Formula	Space group	Theory	Bandgap calculated with the HSE06 hybrid functional [eV]	measured
CuKSe3Zr	Cmcm	DFT-HSE06	0.91	band gap = 0.9 eV (powder, diffuse reflectance)